crystal; space group; experimental value; method; calculated fundamental gap including spin–orbit effects [eV]
SrGaSn; P63/mmc; -; DFT (r2SCAN); 0.00
Hf1 O1 Zr1; P21/c, #14; -; DFT (r2SCAN); 0.00
CeCmPo6; Amm2, #38; -; r²SCAN+rVV10; 0.00
Mo2 Sb1 Se2; P21/m, #11; -; hybrid DFT (HSE06); 0.00
Au4 In1 Sb1; P2/c, #13; -; DFT (r2SCAN); 0.00
rutile-type tantalum dioxide; -; TaO2 (P42/mnm): band gap 0.3 eV (film, spectroscopic ellipsometry); hybrid DFT (HSE06); 0.00
Ge1 Hf1 Rh1; Pnma, #62; -; DFT (r2SCAN); 0.00
Cu2 Ge1 Pt5; Pbam, #55; -; DFT (r2SCAN); 0.00
Mg4 Pt4 Sr3; Immm, #71; -; DFT (r2SCAN); 0.00
LaPd2GeSb; P4/nmm; -; DFT (r2SCAN); 0.00
Ca1 O8 Ta4; Cm, #8; -; hybrid DFT (HSE06); 0.00
Ru2HfGa; P4/mmm; -; DFT (r2SCAN); 0.00
Co1 Rh2 Te6; C2/m, #12; -; r²SCAN+rVV10; 0.00
Ni1 Pt2 Zn1; Pmmm, #47; -; DFT (r2SCAN); 0.00
H2Te; P21/m; -; hybrid DFT (HSE06); 0.00
Fr2Te2Se3; C2/m; -; hybrid DFT (HSE06); 0.00